Calculated properties

[MACE-MPA-0 (machine-learned potential)] wurtzite InSb, at a pressure of 1 GPa: mean atomic volume = 35.2 A^3/atom [experiment: InSb (F-43m) at ambient pressure: volume 33.85 Å³/atom (diffraction)]
[PBEsol] Ti2MnPt2CoAl2 (C222), C222 site ordering: net magnetization = 0.16 Bohr magnetons per atom
[HSE06] Mn2Rh3Ge (P-3m1), at 6 GPa: density of states within about 0.2 eV of the Fermi energy = 0.178 states/eV per atom, spin polarization ratio near the Fermi energy = 14.19 %, Voigt–Reuss–Hill shear modulus = 106.2 GPa, isotropic Young's modulus in the Voigt–Reuss–Hill (VRH) scheme = 273.8 GPa, second-order elastic constant C11 = 361.0 GPa, second-order elastic constant C12 = 147.0 GPa
[r²SCAN] Pd3AuIn5Sn3 (Cm): mean atomic volume = 22.5 A^3/atom